Volume, by material and method

### C4H6CdClN3O3S (P-1)
| source | value | notes |
|---|---|---|
| r2SCAN+rVV10 | 10.54 Å³/atom | calculated |
| experiment | 10.72 Å³/atom | 100 K, diffraction |

### As4S5 (P21/m)
| source | value | notes |
|---|---|---|
| PET-OMat-S+D3(BJ) (machine-learned potential) | 24.35 Å³/atom | calculated |
| PET-MAD-S 1.6+D3(BJ) (machine-learned potential) | 25.26 Å³/atom | calculated |
| rVV10 | 25.45 Å³/atom | calculated |
| r2SCAN+D3(BJ) | 25.25 Å³/atom | calculated |
| MACE-MPA-0+D3(BJ) (machine-learned potential) | 25.3 Å³/atom | calculated |
| r2SCAN+rVV10 | 25.25 Å³/atom | calculated |
| HSE06+D3 | 23.68 Å³/atom | calculated |
| rev-vdW-DF2 | 24.64 Å³/atom | calculated |
| experiment | 25.16 Å³/atom | diffraction |
| experiment | 25.17 Å³/atom | diffraction |

### Ce2Mn3Cu9P7 (P-6)
| source | value | notes |
|---|---|---|
| DFT-r2SCAN | 14.61 Å³/atom | calculated |
| experiment | 14.88 Å³/atom | 173 K, diffraction |

### DyCuSi (P63/mmc)
| source | value | notes |
|---|---|---|
| DFT-r2SCAN | 18.4 Å³/atom | calculated |
| MACE-MPA-0 (machine-learned potential) | 18.6 Å³/atom | calculated |
| DFT-PBEsol | 18.11 Å³/atom | calculated |
| experiment | 18.40 Å³/atom | diffraction |

### Pr4O4Se3 (Amm2)
| source | value | notes |
|---|---|---|
| DFT-PBE | 20.9 Å³/atom | calculated |
| DFT-HSE06 | 20.54 Å³/atom | calculated |
| DFT-r2SCAN | 20.64 Å³/atom | calculated |
| experiment | 20.11 Å³/atom | 293 K, diffraction |

### La4Ni3O8 (I4/mmm)
| source | value | notes |
|---|---|---|
| r2SCAN+rVV10 | 13.49 Å³/atom | calculated |
| MACE-MPA-0 (machine-learned potential) | 14.38 Å³/atom | calculated |
| DFT-r2SCAN | 13.54 Å³/atom | calculated |
| DFT-PBEsol | 13.19 Å³/atom | calculated |
| r2SCAN+U | 13.86 Å³/atom | calculated |
| CHGNet 0.3.0 (machine-learned potential) | 13.84 Å³/atom | calculated |
| DFT-HSE06 | 13.61 Å³/atom | calculated |
| DFT-PBE | 13.81 Å³/atom | calculated |
| experiment | 13.72 Å³/atom | diffraction |

### Magnéli phase V4O7
| source | value | notes |
|---|---|---|
| PBE0 | 10.06 Å³/atom | calculated |
| RPBE | 10.46 Å³/atom | calculated |
| B3LYP | 10.32 Å³/atom | calculated |
| DFT-HSE06 | 10.06 Å³/atom | calculated |
| DFT-r2SCAN | 10.01 Å³/atom | calculated |
| DFT-PBE | 10.19 Å³/atom | calculated |
| r2SCANh | 10.04 Å³/atom | calculated |
| DFT (LDA) | 9.2 Å³/atom | calculated |
| experiment | 9.82 Å³/atom | diffraction |
| experiment | 10.04 Å³/atom | diffraction |

### K4Na2Pd(HIO6)2·8H2O (P-1)
| source | value | notes |
|---|---|---|
| DFT-r2SCAN | 10.77 Å³/atom | calculated |
| experiment | 10.75 Å³/atom | diffraction |